Calculated properties

Ta2O5 (Cmmm), +1% uniaxial strain along [010] | DFT (PBE) | cell volume per atom: 14.2 Å³/atom [observed: unstrained Ta2O5 (Pmmm): volume = 12.73 Å³/atom (diffraction)]
In2Pd3Ag3Au2 (Pm), Pm order with 42% unlike pairs | DFT (PBE) (remark: doubtful: it includes the strain energy of another functional's geometry) | total energy minus that of the Pm configuration in which 67% of pairs are unlike: -35.49 meV/atom
Pt (Fm-3m), +2.4% biaxial strain in the (111) plane, other dimensions held | DFT (PBE) | N(EF): 1.962 states/eV per atom | ⟨vF⟩: 4.047 10⁵ m/s
Ni3Co3FeMn (P4mm) | DFT (PBEsol) | density of states within about 0.2 eV of the Fermi energy: 1.223 states/eV per atom | spin polarization P close to the Fermi level: 0.12 % | maximum local spin moment: 2.635 μB
Cd2HgF6 (P-3m1) | SevenNet-l3i5 (machine-learned potential) | c44: 32.64 GPa | Poisson's ratio νH in the Hill approximation: 0.387 | longitudinal sound velocity vl (polycrystalline): 4.184 km/s | polycrystalline shear wave velocity: 1.796 km/s | Debye temperature (elastic): 249.3 K
Cu8Ag2TaY (R3m), +2% biaxial strain in the (0001) plane | DFT (r2SCAN) | density of states within about 0.4 eV of the Fermi energy: 0.423 states/eV per atom | strain-induced change in total energy: 8.585 meV/atom | mean in-plane stress (negative in compression): 4.841 GPa
half-Heusler FeTaSb | DFT (PBEsol) | incompressibility: 193 GPa
CaMgSi (P4/nmm) | DFT (PBEsol) | density: 2.242 g cm⁻³ | mean nearest-neighbor separation: 2.856 Å | unit-cell edge length a: 4.342 Å | cell length c: 7.266 Å | ⟨dNN⟩ (Ca site, 9-fold coordination): 3.228 Å